Calculations on Ba3BeN2O (P4/mmm) with SCAN yield a me* of 0.53 mₑ. With HSE12s, we obtain for MgSnCu3Ag (R3m) a theoretical band-gap energy of 0.0 eV. With r2SCAN+D3(BJ), we obtain for Ca6PdSb2Au3 (Immm) a formation enthalpy of -0.9 eV/atom. With HSE, we obtain for Cu7Ge (Fm-3m) (+1.5% shear strain between [110] and [001]) a mean density of states in a window of roughly ±0.2 eV centred on EF of 0.235 states/eV per atom, an energy relative to the unstrained structure of 0.694 meV atom⁻¹ and a shearing stress (τ) of 1.171 GPa. With PET-MAD-S 1.6 (machine-learned potential), we obtain for Al5As4Sb (I-4) a Hill-averaged shear modulus GH of 37.24 GPa, an E_Hill of 93.29 GPa, an elastic stiffness coefficient c11 of 104.7 GPa, an elastic stiffness coefficient c12 of 37.66 GPa, an elastic stiffness coefficient c13 of 46.10 GPa and an elastic stiffness coefficient c33 of 96.19 GPa. Calculations on YHf2N3 (P-3m1) with LDA yield a formation enthalpy of -2.4 eV/atom. Calculations on MgCa₃O₄ (Cmmm, orthorhombic) (uniaxially strained by -1.6% along [001]) with GGA-PBEsol yield a static k value of 18. Measurements on MgCa3O4 (alloy, Fm-3m) find a static permittivity of 10 (film, 15 nm, capacitance-voltage). With MACE-MPA-0 (machine-learned potential), we obtain for ordered NbTiGe₀.₅Si₀.₅ (P4mm, tetragonal) (remark: without LO-TO splitting) a maximum zone-center phonon frequency (no LO-TO splitting) of 376 cm⁻¹. Calculations on ordered InP₀.₂As₀.₄Sb₀.₄ (C2/m, monoclinic) ([001], [010] shear strain component = +4.5%) with GGA-PBEsol yield a mean density of states in a window of roughly ±0.2 eV centred on EF of 0.489 states/eV per atom, an energy relative to the unstrained structure of 4.664 meV atom⁻¹ and a shearing stress (τ) of 1.349 GPa. Calculations on Cd6S4TeSe (Cm) with PET-OMAD-S (machine-learned potential) yield a S-wave velocity of the polycrystalline material of 1.739 km/s and a ΘD (elastic) of 195.3 K. Calculations on BaRh3B2 (P6/mmm) (-2% biaxial strain in the (0001) plane) with GGA-PBEsol (remark: without LO-TO splitting) yield a maximum zone-center phonon frequency (no LO-TO splitting) of 558 cm⁻¹. Calculations on Fe₅W (P6̄2m, hexagonal) with GGA-PBEsol yield a density of 11.82 g/cc, an average nearest-neighbor distance of 2.438 Å, a lattice parameter along the a axis of 4.356 Å, a length of lattice vector c of 3.959 Å and a mean distance d_avg of the 12 nearest atoms from the Fe site of 2.481 Å. Calculations on In₂Lu₆O (Fm3̄m, cubic) with r²SCAN (remark: without LO-TO splitting) yield a maximum zone-center phonon frequency (no LO-TO splitting) of 327 cm⁻¹. Calculations on Mg3BN3 (P63/m) (at 9 GPa) with GGA-PBEsol yield a V/N of 10 Å³ per atom. Measurements on Mg3BN3 (P63/mmc) at ambient pressure find a volume of 12.46 Å³/atom (diffraction). Calculations on Ga₂InAsSb₂ (P3m1, trigonal) (under biaxial strain of -3% in the (101̄0) plane) with r²SCAN yield a lowest zone-centre optic mode frequency (negative when imaginary) of 31.94 cm⁻¹. With PET-OMat-S (machine-learned potential), we obtain for ScAgAl (Amm2) a formation enthalpy of -0.4 eV/atom.